DFT results

SrTiO3 in R3m / DFT (PBEsol) (remark: doubtful: the cell is unstable against strain in DFT) / elastic constant C44 63.65 GPa / Poisson's ratio (Hill average) 0.285 / longitudinal speed of sound in a polycrystal 7.307 km/s / transverse speed of sound in a polycrystal 4.004 km/s / elastic Debye temperature 582.8 K; vs observed: SrTiO3 (Pm-3m): Debye temperature 515 K (from heat capacity below 9 K, on a single crystal); SrTiO3 (perovskite, Pm-3m): Poisson's ratio 0.226 (298 K, Hill average of single-crystal elastic constants, ultrasonic pulse), longitudinal speed of sound 8.03 km/s (isotropic aggregate value), transverse speed of sound 4.778 km/s (298 K, Hill average of single-crystal elastic constants, ultrasonic pulse)
MoSSe in P-6m2, +1% uniaxial strain along [0001], other dimensions held / r2SCAN+rVV10 / calculated smallest direct gap 0.990 eV
Zr2NbO6 in P-3m1, #164 / DFT (PBEsol) / formation energy -3.10 eV per atom
TiSnS2Se2 in P3m1, #156, -1% biaxial strain in the (0001) plane / DFT-LDA / energy relative to the unstrained cell 2.213 meV/atom / mean in-plane stress, positive in tension -1.530 GPa